Calculations on Ga5P3As2 (R3m) with DFT-PBE yield a lattice parameter a of 3.960 Å, a unit cell dimension c of 48.51 Å, a mass density of 4.471 g cm⁻³, an average nearest-neighbor distance of 2.407 Å, a min. P–1NN distance of 2.383 Å and a maximum first-shell bond length around phosphorus of 2.412 Å.
With PBE+U, we obtain for AgNiSi2O6 (C2/c) a lattice parameter a of 9.952 Å, a unit cell dimension b of 9.151 Å, a unit cell dimension c of 5.387 Å and a conventional unit-cell parameter β of 110.0 degrees.
Calculations on CrNiSiO5 (C2/c) with PBE+U yield a lattice parameter a of 7.460 Å, a unit cell dimension b of 7.687 Å, a unit cell dimension c of 7.205 Å and a conventional unit-cell parameter β of 121.1 degrees.
With DFT-PBEsol, we obtain for Sr3HfTiO7 (I4mm) (+1.5% uniaxial deformation along [001]) a lattice parameter a of 3.994 Å, a unit cell dimension c of 20.75 Å, a mass density of 6.033 g cm⁻³, an average nearest-neighbor distance of 2.135 Å, a min. O–1NN distance of 1.933 Å and a maximum first-shell bond length around oxygen of 2.113 Å.
Calculations on YPbPI2 (P-6m2) (external pressure of 6 GPa) with r2SCAN+rVV10 yield a lattice parameter a of 4.313 Å, a unit cell dimension c of 10.75 Å, a mass density of 5.571 g cm⁻³ and an average nearest-neighbor distance of 2.926 Å.
Calculations on alpha-MgCl2 (external pressure of 1 GPa) with PBE+D3(BJ) yield a lattice parameter a of 3.591 Å, a unit cell dimension c of 17.08 Å, a mass density of 2.487 g cm⁻³, an average nearest-neighbor distance of 2.488 Å, a min. Cl–1NN distance of 2.488 Å and a maximum first-shell bond length around chlorine of 2.488 Å. In the lab, MgCl2 (R-3m) at ambient pressure shows a density of 2.316 g/cm³ (293 K). In the lab, MgCl2 (chloromagnesite, R-3m) at ambient pressure shows a = 3.632, c = 17.795 Å (298 K, X-ray diffraction).
With r2SCAN+D3(BJ), we obtain for HfSn3S8 (C2/m) a lattice parameter a of 13.41 Å, a unit cell dimension b of 3.645 Å, a unit cell dimension c of 12.69 Å, a mass density of 4.779 g cm⁻³, an average nearest-neighbor distance of 2.554 Å and a conventional unit-cell parameter β of 117.6 degrees.
Calculations on Ca3Hg2 (P4/mbm) (-0.75% biaxial strain parallel to (110)) with DFT-PBE yield a lattice parameter a of 8.544 Å, a unit cell dimension c of 4.199 Å, a mass density of 5.649 g cm⁻³, an average nearest-neighbor distance of 3.239 Å, a min. Hg–1NN distance of 3.213 Å and a maximum first-shell bond length around mercury of 3.427 Å. As measured, unstrained Ca3Hg2 (U3Si2 type, P4/mbm) has a = 8.476, c = 4.197 Å.
With DFT-PBEsol, we obtain for Cd2PI (P3m1) (+2% uniaxial deformation along [11-20]) a lattice parameter a of 4.336 Å, a unit cell dimension c of 7.542 Å, a mass density of 5.099 g cm⁻³, an average nearest-neighbor distance of 2.595 Å, a min. I–1NN distance of 2.968 Å and a maximum first-shell bond length around iodine of 2.982 Å.
With PBE+U, we obtain for Sr3MgCrO6 (C2/c) a lattice parameter a of 9.118 Å, a unit cell dimension b of 9.704 Å, a unit cell dimension c of 6.769 Å and a conventional unit-cell parameter β of 94.50 degrees.
Calculations on Ir2Cu (Fm-3m) (external pressure of 20 GPa) with DFT-PBEsol yield a lattice parameter a of 5.500 Å, a mass density of 17.89 g cm⁻³, an average nearest-neighbor distance of 2.381 Å and an average Ir-site bond length (4 nearest neighbors) of 2.381 Å.
With DFT-PBE, we obtain for AlTaO4 (C2/m) (+1.5% biaxial strain parallel to (001)) a lattice parameter a of 12.45 Å, a unit cell dimension b of 3.869 Å, a unit cell dimension c of 6.467 Å, a mass density of 6.093 g cm⁻³, an average nearest-neighbor distance of 1.891 Å and a min. O–1NN distance of 1.823 Å. Measurements on AlTaO4 (C2/m) find a = 12.135, b = 3.776, c = 6.449 Å (database entry for the structure in Z. Anorg. Allg. Chem. 596, on the paper's own axes). Measurements on unstrained AlTaO4 (alumotantite, Pbcn) find a density of 7.47 g/cm³.